1. MgZnSiO4 in Imma, no. 74: mBJ calculated bandgap energy 5.1 eV
2. Al3InAsSb3(11-20) surface in R3m, no. 160, 13.0 Å film: HSEsol calculated bandgap energy 0.8 eV
3. CuPt-ordered GaP0.5As0.5(11-20) surface, 9.8 Å film: GGA-PBEsol calculated bandgap energy 0.7 eV; vs experimental value: bulk GaP0.5As0.5 (alloy, F-43m): band gap 2.0 eV (300 K)
4. hexagonal close-packed lutecium(0001) surface, 10.9 Å film: GGA-PBEsol calculated bandgap energy 0.0 eV; vs experimental value: bulk Lu (P63/mmc): band gap 0 eV (a metal, no gap)
5. CoTe2 in Pnnm, (010) surface, 9.3 Å film: r2SCAN meta-GGA calculated bandgap energy 0.0 eV; vs experimental value: bulk CoTe2 (Pnnm): band gap 0 eV (a metal, no gap)
6. hexagonal diamond elemental tin(10-10) surface, 8.0 Å film, hydrogen-capped: GGA-PBEsol calculated bandgap energy 0.6 eV; vs experimental value: bulk Sn (α): band gap 0.0 eV (0 K, direct)
7. Pb4SnS4Se(100) surface in I4mm, no. 107, 4.3 Å film: HSEsol calculated bandgap energy 2.2 eV
8. VReSi4 in C2/m, no. 12: GGA-PBE calculated bandgap energy 0.0 eV